Computed values

In the lab, undoped TiS2 (C6 (CdI2 type), P-3m1) shows an optical gap of 0.7 eV (298 K, near-stoichiometric, slightly Ti-rich). With LC-ωPBE+SOC, we obtain for a Pt substitutional on Ti in 1T-titanium disulphide [P-3m1] (1 in 9) a calculated widest gap near the Fermi level of 4.996 eV and a calculated gap between filled and empty levels of 4.996 eV.
As measured, undoped AgAlS2 (I-42d) has a band gap of 3.13 eV (single crystal, room-temperature gap). With HSE, we obtain for an As substitutional on Ag in silver aluminum disulfide (AgAlS2) [P3m1] (1 in 9) a calculated widest gap near the Fermi level of 1.201 eV, a calculated gap between filled and empty levels of 0.864 eV, a net spin moment of the cell of 2 μB and a largest spin moment on one atom of 0.578 μB.
With MS0, we obtain for ScNaP2S6 [Fdd2] a calculated widest gap near the Fermi level of 3.308 eV and a calculated gap between filled and empty levels of 3.308 eV.
Calculations on neutral interstitial He in Y2SSe2 [Cmcm] (30-atom cell) with HSEsol yield a calculated widest gap near the Fermi level of 1.349 eV and a calculated gap between filled and empty levels of 1.349 eV.